{"compound": "monoclinic gallium(III) sulfide", "space_group": "Cc, no. 9", "method": "DFT (PBE)", "remark": "doubtful", "average nearest-neighbor distance [Å]": 2.291}
{"compound": "Ti-W compound TiW6", "space_group": "Fmmm, no. 69", "method": "EAM (force field)", "incompressibility [GPa]": 261}
{"compound": "GaAlO3", "space_group": "Cm", "system": "+1% uniaxial strain along [010]", "method": "DFT (PBE)", "volume per atom [Å3/atom]": 10.4}
{"compound": "CdCl2-type nickel chloride", "method": "rVV10", "elastic modulus C44 [GPa]": 6.60, "maximum spin magnetic moment on a single atom [μB]": 1.483, "Poisson's ratio (Voigt–Reuss–Hill average)": 0.285, "experiment": "ordered moment 2.11 μB (for Ni)"}
{"compound": "YScIn2N4 (yttrium scandium indium nitride)", "space_group": "P2/m, no. 10", "method": "DFT (LDA)", "incompressibility [GPa]": 196}
{"compound": "Cd2ZrTiO4S2", "space_group": "I4mm, no. 107", "method": "DFT (LDA)", "harmonic mean of the directional hole effective masses [m0]": 1.025}
{"compound": "Ce2YLuO6", "space_group": "P3m1", "method": "DFT (PBEsol)", "volume per atom [Å3/atom]": 13.8}
{"compound": "KSrLaWO6", "space_group": "F-43m, no. 216", "method": "DFT (PBE)", "volume per atom [Å3/atom]": 15.9}
{"compound": "AuBiO2", "space_group": "P4mm", "method": "DFT (PBE)", "unit-cell parameter a [Å]": 4.074, "density ρ [g/cm3]": 11.01, "average nearest-neighbor distance [Å]": 2.313}
{"compound": "RbHgF3", "space_group": "Pm-3m", "system": "+1% biaxial strain in the (001) plane", "method": "DFT (PBE)", "density ρ [g/cm3]": 5.684, "average nearest-neighbor distance [Å]": 2.508, "minimum first-shell distance around F [Å]": 2.296, "longest F–neighbour distance in the first coordination sphere [Å]": 2.336, "(001) out-of-plane strain [%]": -0.731}
{"compound": "Fe2Pt3Ni3", "space_group": "P4mm", "system": "+2% biaxial strain in the (001) plane", "method": "DFT (PBEsol)", "total magnetic moment per atom [μB per atom]": 1.15}
{"compound": "Sc2Y2Al3N7", "space_group": "Cm", "method": "PW91", "remark": "doubtful: it includes the strain energy of another functional's geometry", "heat of formation [eV atom⁻¹]": -1.62}
{"compound": "HfNbTi2O8 (hafnium niobium titanium oxide)", "space_group": "Cmm2, no. 35", "system": "strained +4.5% in shear between [100] and [001]", "method": "SevenNet-0 (machine-learned potential)", "strain energy E_s [meV/atom]": 6.373, "shear stress σ_s [GPa]": 3.914}
{"compound": "ZnHgSSe", "space_group": "P3m1, no. 156", "method": "Stillinger-Weber (force field)", "volume per atom [Å3/atom]": 24.0}
{"compound": "KCsClI", "space_group": "P4/mmm, no. 123", "system": "external pressure of 2 GPa", "method": "DFT (PBEsol)", "relative volume variation [%]": -11.44}
{"compound": "Al2NP", "space_group": "P3m1, no. 156", "system": "external pressure of 20 GPa", "method": "PET-OMAD-S+D3(BJ) (machine-learned potential)", "remark": "without LO-TO splitting", "highest Γ-point phonon frequency [cm-1]": 819}